Task: estimate the PBEsol result for orthorhombic GaGe$_{3}$Ti$_{2}$ (Amm2) (remark: without LO-TO splitting).
Answer: highest Γ-point phonon frequency 299 cm⁻¹

Q: What does LDA give for Mn6Al2GaSi3 (Immm)?
A: The DOS near E$_{F}$ (about ±0.4 eV) is 0.752 states/eV per atom, the spin polarisation near the Fermi level is -37.77 % and the maximum local spin moment is 1.860 Bohr magnetons.

Q: What does AM05 give for monoclinic Fr$_{2}$Ga$_{2}$OP$_{2}$ (C2/m)?
A: The calculated bandgap is 1.1 eV.

Task: estimate the WC result for hexagonal Ni$_{5}$Ta (P$\bar{6}$2m) (uniaxially strained by -3% along [0001]) (remark: doubtful: the average over energy may be far from the value at the Fermi level itself, and can even change the other way).
Answer: DOS near E$_{F}$ (about ±0.2 eV) 0.739 states/eV per atom

Q: What does ωB97X give for rhombohedral ordered Rb$_{2}$S$_{0.5}$Se$_{0.5}$ (R$\bar{3}$m)?
A: The calculated E$_{g}$ (direct) is 6.887 eV.

Q: What does PET-OMAD-S (machine-learned potential) give for tetragonal Si$_{5}$Sn (I$\bar{4}$m2)?
A: The arithmetic mean of the Voigt and Reuss shear moduli is 37.94 GPa, the E$_{VRH}$ is 97.66 GPa, the C11 is 136.4 GPa, the C12 is 38.04 GPa, the C13 is 56.98 GPa and the C33 is 111.2 GPa.

In experiments on MoSSe (P3m1), the optical gap is 1.68 eV (film, 1 layer, photoluminescence).
Q: What does DD-RSH-CAM give for 3R-MoSSe?
A: The calculated bandgap is 1.3 eV.

Task: estimate the r2SCAN result for SiGe (P3m1) (+1.5% biaxial strain in the (0001) plane).
Answer: lowest zone-center optical phonon frequency (negative if imaginary) 61.75 cm⁻¹

Task: estimate the HSE06+D3(BJ) result for Zr3S4Te2 (P3m1).
Answer: formation energy from the elements -1.6 eV per atom

Q: What does r2SCAN give for orthorhombic B$_{4}$V$_{3}$ (Immm) (constrained to the Mo$_{3}$B$_{4}$ lattice)?
A: The avg. NN distance r$_{NN}$ is 2.036 angstrom and the avg. 1NN shell distance (V site) is 2.366 angstrom.

Q: What does vdW-DF-cx give for orthorhombic CuS$_{3}$SrY (Cmcm)?
A: The CBM effective mass is 0.65 m₀.

Q: What does mBEEF give for trigonal Mo$_{3}$PtRh$_{2}$ (P3m1)?
A: The formation energy from the elements is 0.0 eV per atom.

Q: What does HSE06 give for LaBN2 (R-3m) (-1.5% biaxial strain in the (10-10) plane)?
A: The calculated bandgap is 3.6 eV.

Task: estimate the r2SCAN result for hexagonal AgSbSr (P6$_{3}$/mmc).
Answer: lowest zone-center optical phonon frequency (negative if imaginary) 41.70 cm⁻¹

Task: estimate the MACE-MPA-0 (machine-learned potential) result for tetragonal AgO$_{4}$Sr$_{2}$ (I4/mmm).
Answer: volume 15 Å³/atom

Q: What does r²SCAN+SOC give for rhombohedral AlIn$_{2}$LuS$_{6}$ (R3)?
A: The volume is 21 Å³/atom.